| Compound | Space group | Case | Theory | Volume [Å³ per atom] | observed |
|---|---|---|---|---|---|
| YCu2Sn2 | P4/nmm | - | r2SCAN | 20.2 | - |
| barium gallium silicide Ba3Ga3Si | Imm2 | - | r2SCAN | 31.7 | - |
| HgSe2Te | C2/m | - | rev-vdW-DF2 | 27.6 | - |
| Sc-In-Sn compound ScInSn | Cmcm | - | r2SCAN | 23.9 | - |
| L12 Pt3Sc | - | - | r2SCAN | 15.7 | volume = 15.50 Å³/atom (diffraction) |
| Rh-Cu compound Rh4Cu | R-3m | - | r2SCAN | 13.4 | - |
| Ni-Pt-Ga compound Ni2PtGa | P4/mmm | - | r2SCAN | 12.5 | - |
| cadmium titanium oxide Cd2TiO4 | P4322 | - | HSE06 | 13.0 | - |
| Y4Ir7Ge6 | Im-3m | - | r2SCAN | 17.2 | - |
| samarium nickel arsenide SmNi4As2 | P42/mnm | - | r2SCAN | 14.2 | - |
| Ir2Si | Pnma | - | r2SCAN | 13.4 | - |
| Ni-Zn-Sn compound NiZnSn | F-43m | - | r²SCAN+rVV10 | 16.7 | - |
| barium thorium sulfide Ba2ThS4 | Pbam | - | r²SCAN+rVV10 | 30.4 | - |
| C2KMnO6 | P-1 | - | r²SCAN+U | 12.3 | - |
| titanium oxide Ti3O | R-3c | spin polarisation off | r2SCAN | 13.6 | Ti3O (P-31c): volume = 13.72 Å³/atom (diffraction) |
| Rb2TeO4 (rubidium tellurate) | P21/c | - | r²SCAN+rVV10 | 18.1 | - |
| Hf-Au compound HfAu | P4/nmm | - | r2SCAN | 19.3 | - |
| ZnInGaO4 (indium gallium zinc oxide) | R3m | - | r²SCANh | 11.5 | - |
| nickel aluminum oxide NiAlO3 | P-1 | - | r2SCAN | 8.8 | - |
| MnO12Sb4 | P2 | - | r²SCAN+U | 12.3 | - |
| strontium copper oxide Sr4Cu2O7 | P21/c | - | HSE06 | 13.9 | - |
| calcium silver silicide CaAg2Si2 | I4/mmm | - | r2SCAN | 19.0 | - |
| silver cadmium indium sulfide AgCdInS3 | Cc | - | r²SCAN+rVV10 | 24.5 | - |
| Hf2Bi | C2/m | no spin | r²SCAN+rVV10 | 22.9 | - |